DFT results

ordered Ge₀.₁₂₅Si₀.₈₇₅ (R3, rhombohedral), +2.4% biaxial strain in (0001), no Poisson relaxation / PBEsol / DOS within ~0.2 eV of EF: 0.113 states/eV per atom / mean in-plane stress (negative in compression): 4.609 GPa
VZrSe₄, sheet, biaxial strain ε∥ = +2.4% / revPBE / computed band-gap energy: 0.00 eV
Ta₃O₂ (Aem2, orthorhombic) / MACE-MPA-0 (machine-learned potential) / formation enthalpy: -1.51 eV/atom
TiWCu₄ (F4̄3m, cubic) / PBE / net magnetization: 0.27 μB per atom
Pb₂InVO₆ (Pmm2, orthorhombic), +1% isotropic strain within the (001) plane / rev-vdW-DF2 / cell volume per atom: 14.8 Å^3/atom
CuAuO2 (R-3m), at 4 GPa / PBE / DOS within ~0.2 eV of EF: 0.766 states/eV per atom / avg. Fermi velocity vF: 2.830 10⁵ m/s / spin polarization ratio near the Fermi energy: 10.16 % / maximum local spin moment: 0.554 μ_B
tetragonal perovskite PbTiO₃ / PBEsol (remark: without LO-TO splitting) / ω_max(Γ): 653 cm^-1 [experiment: highest zone-centre phonon = 626.8 cm⁻¹ (tetragonal perovskite, ceramic, 300 K, unpolarised Raman)]
As (Cmce), at 2 GPa / PBE+D3(BJ) / cell volume per atom: 20.7 Å^3/atom [experiment: As (Cmce) at ambient pressure: volume = 22.43 Å³/atom (diffraction)]
Pb₅Zr₃Ti₂O₁₅ (Cm, monoclinic), uniaxial strain ε = +1% along [100] / r2SCAN+rVV10 / computed band-gap energy: 2.94 eV
Na₂Bi₂Se₃S (Imm2, orthorhombic) / PBE / cell volume per atom: 26.3 Å^3/atom
Pb₉TiO₁₁ (P4, tetragonal), -2.25% biaxial strain in (001), no Poisson relaxation / PBE+D3(BJ) / orientationally averaged effective hole mass (harmonic average): 1.516 m_e / ΔE vs. the undeformed cell: 10.24 meV atom⁻¹ / mean in-plane stress (negative in compression): -3.805 GPa
CsScF4 (I-4m2) / PBEsol (remark: doubtful) / orientationally averaged effective hole mass (harmonic average): 5.001 m_e